Computed values

PBEsol predicts that Ag₂B₂STe₂Se (space group C2, No. 5) has a frequency of the lowest Γ-point optical mode (negative values denote imaginary frequencies) of 27.82 1/cm.

SevenNet-0 (machine-learned potential) predicts that BaSrCa₂Sb₂O (space group I4mm, No. 107) (-1.2% biaxial strain parallel to (001)) has a frequency of the lowest Γ-point optical mode (negative values denote imaginary frequencies) of 52.02 1/cm.

r²SCAN predicts that antifluorite Mg₂Ge (space group Fm3̄m, No. 225) has a bulk elastic modulus of 57 GPa. Experimentally, it has a bulk modulus of 54.6 GPa (Voigt average from measured stiffnesses).

PBEsol+SOC predicts that CaLaAgGa (space group F4̄3m, No. 216) has an average DOS within approximately ±0.2 eV of the Fermi level of 0.693 states/eV per atom.

PET-OMAD-S (machine-learned potential) predicts that CsRbV2N4 (space group F-43m) (-1% uniaxial strain along [110]) (remark: without LO-TO splitting) has an ω_max(Γ) of 1063 1/cm.

PBEsol gives paramontroseite VO2 (space group Pnma) (+1.8% shear strain between [001] and [100]) (remark: without LO-TO splitting) an ω_max(Γ) of 647 1/cm. In the lab, unstrained VO2 (low-temperature phase, P21/c) shows a highest zone-centre phonon of 710 cm⁻¹ (infrared-active, E perpendicular to a_m, infrared spectroscopy).

r2SCAN+rVV10 gives W₄Se₅Te₃ (space group P3m1, No. 156) (ε_[11̄00] = +3%, uniaxial) a mean transverse strain ε_trans of -0.543 %.

PET-OMAD-S (machine-learned potential) gives wurtzite CdTe (space group P6₃mc, No. 186) (at 4 GPa) (remark: without LO-TO splitting) an ω_max(Γ) of 169 1/cm. As measured, CdTe (F-43m) at ambient pressure has a highest zone-centre phonon of 141 cm⁻¹ (Raman scattering).

r²SCAN gives SnPbGe3Si3 (space group Pm) a density of 5.193 g/cm3, a ⟨dNN⟩ of 2.490 angstrom, a unit-cell parameter a of 7.190 angstrom, a lattice constant b of 4.135 angstrom, a unit-cell edge length c of 7.193 angstrom and a cell angle beta (conventional cell) of 110.1 °.

LDA gives Sn₄AsI₂Br₃ (space group C2/m, No. 12) (remark: doubtful: it includes the strain energy of another functional's geometry) a mixing enthalpy with respect to C2/m Sn₄AsI₅ and C2/m Sn₄AsBr₅ of -0.357 meV/atom.

PET-OMAD-S (machine-learned potential) gives Tl₂SnZn₂Te₄ (space group C2/m, No. 12) (remark: without LO-TO splitting) an ω_max(Γ) of 181 1/cm.

HSEsol gives W2GaP (space group P4mm) (on the lattice of W2SiP) a frequency of the lowest Γ-point optical mode (negative values denote imaginary frequencies) of 148.2 1/cm.